We ran LDA on TiSi3O8 in C2 and found that its formation energy is -3.03 eV/atom.

When ordered Sc0.5In0.5N in Pmmn is calculated with PBE, the volume is 12.3 Å³/atom.

We ran PET-OMat-S (machine-learned potential) on MoNb7N8 in P2/m and found that its shear modulus (Hill average) is 85.50 GPa and its Young's modulus (Hill average) is 232.8 GPa.

We ran PET-MAD-S 1.6 (machine-learned potential) on beta-SnF2 in P2_12_12_1 (remark: doubtful: it includes the strain energy of another functional's geometry) and found that its formation energy is -2.40 eV/atom. When SnF2 (monoclinic, C2/c) is measured, the formation enthalpy is -649 kJ/mol, or -2.24 eV/atom.

When ordered Ta0.5Nb0.5N in P-6m2 (uniaxial strain ε = +2.4% along [1-100]) is calculated with WC, the volume is 10.9 Å³/atom.

We ran r2SCAN on Cd2AgIn in F-43m and found that its density of states within about 0.2 eV of the Fermi level is 0.351 states/eV per atom and its mean Fermi velocity is 13.53 10⁵ m/s.

When monoclinic HfO2 (-0.75% biaxial strain parallel to (001)) is calculated with HSE06@PBE, the calculated smallest direct gap is 6.002 eV. As measured, unstrained HfO2 (monoclinic, P21/c) has a smallest direct gap of 5.61 eV (powder, 300 K, diffuse reflectance).

When Pt2GeSi in Pmn21 is calculated with PBE, the lattice constant a is 3.655 Å, the lattice constant b is 5.804 Å, the lattice constant c is 6.078 Å, the density is 12.64 g/cm³, the mean distance to the nearest neighbour is 2.479 Å and the shortest distance from Si to its first shell of neighbours is 2.437 Å.

We ran HSE06@PBE on pyrochlore Ca2Ta2O7 (+1.5% equibiaxial strain in (111), other strain components zero) and found that its calculated smallest direct gap is 4.288 eV.

We ran PBEsol on a two-dimensional structure of Ga2SeTe2 and found that its density of states within about 0.2 eV of the Fermi level is 0.384 states/eV per atom.

When MgO in Fm-3m (-2.4% uniaxial strain along [111], other dimensions held) is calculated with LDA, the calculated smallest direct gap is 5.154 eV. When unstrained MgO (Fm-3m) is measured, the band gap is 7.7 eV (direct, optical).

We ran SCAN on HfMoS2Te2 in P3m1 (+0.8% biaxial strain in the (0001) plane) and found that its density of states within about 0.2 eV of the Fermi level is 0.324 states/eV per atom.

When ordered AlAs0.875P0.125 in Pmm2 is calculated with PBEsol, the formation energy is -0.45 eV/atom.

When Ag2ZnSnH8 in P3m1 is calculated with r2SCAN, the density of states within about 0.4 eV of the Fermi level is 0.093 states/eV per atom.

We ran rev-vdW-DF2 on HfTiS4 in P-3m1 (+1% biaxial strain in the (0001) plane) and found that its volume is 20.8 Å³/atom.

When Pt2Ag2AlAs in P4mm is calculated with LAK, the density of states within about 0.2 eV of the Fermi level is 0.516 states/eV per atom.

We ran PBEsol on BN in F-43m (-3% uniaxial strain along [111]) and found that its volume is 5.7 Å³/atom. Experiment gives unstrained BN (F-43m) a volume of 5.91 Å³/atom (diffraction).

When K2YAgBr6 in Fm-3m is calculated with PBE, the calculated band gap is 3.02 eV.

We ran HSE06 on rock-salt GeTe and found that its calculated band gap is 0.74 eV. When GeTe (R3m) is measured, the optical gap is 0.5 eV.

We ran PBE on CaMg2Sb2 in P-3m1 and found that its elastic constant C13 is 20.90 GPa, its elastic constant C33 is 66.73 GPa, its elastic constant C44 is 26.74 GPa, its Poisson's ratio (Hill average) is 0.233, its longitudinal speed of sound in a polycrystal is 4.413 km/s and its transverse speed of sound in a polycrystal is 2.603 km/s. As measured, it has a longitudinal speed of sound of 4.33 km/s (polycrystal) and a transverse speed of sound of 2.716 km/s (polycrystal).

When AuAlAsI in R3m is calculated with SCAN, the calculated band gap is 1.36 eV.

We ran GFN1-xTB (tight binding) on Sn2GeSi5 in Cmm2 and found that its shear modulus (Hill average) is 31.67 GPa, its Young's modulus (Hill average) is 82.67 GPa, its Poisson's ratio (Hill average) is 0.305, its Vickers hardness (empirical estimate) is 4.782 GPa, its longitudinal speed of sound in a polycrystal is 5.341 km/s and its transverse speed of sound in a polycrystal is 2.829 km/s.

We ran rev-vdW-DF2 on SI in Aea2 and found that its volume is 31.6 Å³/atom.

When BaSrTi2O6 in P4/mmm is calculated with HSE06, the calculated band gap is 3.21 eV. Experiment gives Ba0.5Sr0.5TiO3 (alloy, Pm-3m) an optical gap of 3.2 eV (film, spin-coated at 8000 rpm on Si, annealed at 850 C, Tauc plot from reflectance).